First-principles data

crystal  space group  case  expt.  method  remark  result
PbZnSeTe  P3m1, no. 156  in the PbCdSeTe lattice  -  PBE0@PBE  -  theoretical E_gap 1.6 eV
SnSi7  R3  -  -  PET-OMat-S (machine-learned potential)  without LO-TO splitting  highest optical phonon frequency at Γ 459 cm^-1
BiSbS3  C2, no. 5  -  -  optB88-vdW  -  m_e* 0.30 m_e
HfNb5N6  C2/m, no. 12  -0.75% [100] uniaxial strain  -  PBE  -  volume 11 Å³/atom
GeSi4C5  P3m1, no. 156  -  -  GFN1-xTB (tight binding)  -  c13 81.90 GPa; c33 433.9 GPa; c44 110.1 GPa
AgMoO3  Pm-3m, no. 221  -  -  r²SCAN  -  near-Fermi-level density of states (DOS, window half-width ≈ 0.2 eV) 0.230 states/eV per atom
GaAlAsSb  Pmm2, no. 25  -2% [100] uniaxial strain  -  PBE  -  strain energy 3.223 meV atom⁻¹; uniaxial stress σ (positive in tension) -1.895 GPa
4H-SiC  P63mc  at 3 GPa  SiC (4H, P63mc) at ambient pressure: static permittivity = 9.7 (300 K)  PBEsol  -  ε(0) 11
Sn3Ge3N8  R3, no. 146  -  -  PBE  -  ρ_calc 6.023 g/cm³; average nearest-neighbor distance ⟨d_NN⟩ 1.911 angstrom; unit-cell parameter a 10.19 angstrom; lattice constant c 6.314 angstrom; Sn-site bond length averaged over the 4 nearest neighbours 2.039 angstrom
InNaO  P4/mmm, no. 123  (001) in-plane biaxial strain of +0.75%  -  CHGNet 0.3.0 (machine-learned potential)  -  strain energy 0.433 meV atom⁻¹; mean in-plane stress (negative in compression) 0.461 GPa
PdPt3SiGe3  Pm, no. 6  -  -  PET-OMAD-S (machine-learned potential)  -  volume 16 Å³/atom
HAlO2  -  nanosheet, uniaxial strain ε_yy = +2.4%, y in-plane and ⊥ shortest lattice vector  -  PBEsol  -  m_h* (harmonic average over directions) 0.742 m_e; strain energy 3.413 meV atom⁻¹; uniaxial membrane stress (negative in compression) 3.496 N/m
PbTeO3  P21/m, no. 11  +1% [010] uniaxial strain  unstrained PbTeO3 (C2/c): volume = 17.46 Å³/atom (295 K, diffraction)  PBEsol  -  volume 17 Å³/atom
ZnSn3O4  I4mm, no. 107  +2% [001] uniaxial strain  -  HSEsol  -  theoretical E_gap 1.9 eV
Ni3Cu3Sn2  Amm2, no. 38  -  -  optB88-vdW  -  near-Fermi-level density of states (DOS, window half-width ≈ 0.2 eV) 0.514 states/eV per atom
HgCdSe2  P3m1, no. 156  -  -  HSE06  -  theoretical E_gap 0.2 eV